DFT results

With PBEsol, we obtain for tetragonal Si$_3$GeSn$_2$ [#119] a θ$_D$ from the mean sound velocity of 352.3 K.
When unstrained BeS (F-43m) is measured, the band gap is 5.5 eV. Calculations on trigonal BeS [#164] (ε$_{biax}$ = -2% in the (0001) plane) with LDA yield a calculated energy gap of 3.39 eV.
With PBEsol, we obtain for tetragonal Hg$_4$CdTe$_5$ [#82] a bulk elastic modulus of 42 GPa.
With revTPSS, we obtain for tetragonal Cu$_6$ScY [#123] an average DOS within approximately ±0.2 eV of the Fermi level of 0.584 states/eV per atom.
Calculations on chalcopyrite SnCdAs$_2$ [#122] (+3% strain applied along the [110] axis) with HSE06 yield an elastic strain energy of 5.432 meV atom⁻¹ and a uniaxial stress (+ tensile, − compressive) of 1.941 GPa.
With vdW-DF3-opt2, we obtain for Al6As5Sb [P3m1] (+1.5% biaxial strain in the (0001) plane) a calculated energy gap of 0.67 eV.
With PBEsol, we obtain for Ti6Ga2N [I4/mmm] a bulk elastic modulus of 149 GPa.
With r2SCAN, we obtain for triclinic InZn$_3$AgS$_5$ [#1] (at p = 3 GPa) a lattice parameter a of 6.357 Å, a length of lattice vector b of 6.693 Å, a cell parameter along the c axis of 10.25 Å, a density ρ of 4.664 g/cc, an average nearest-neighbour interatomic distance of 2.330 Å and a d$_{min}$(In–first shell) of 2.434 Å.
Calculations on tetragonal Ga$_6$PdY [#123] with SevenNet-l3i5 (machine-learned potential) (remark: without LO-TO splitting) yield a highest-frequency Γ mode without LO–TO splitting of 247 cm^-1.
With r2SCAN, we obtain for tetragonal ScSbSe [#129] a ρλ along the c-axis of 167.3 10⁻¹⁶ Ω m².
With r2SCAN, we obtain for Ba2SrO3 [Immm] (+3% uniaxial strain along [010], other dimensions held) (remark: without LO-TO splitting) a highest-frequency Γ mode without LO–TO splitting of 331 cm^-1.
Experimentally, unstrained NbSrNO2 (alloy, I4/mcm) has a band gap of 1.9 eV (optical absorption edge). Calculations on tetragonal NbSrNO$_2$ [#108] (-0.5% strain applied along the [110] axis) with HSE06 yield a calculated energy gap of 2.83 eV.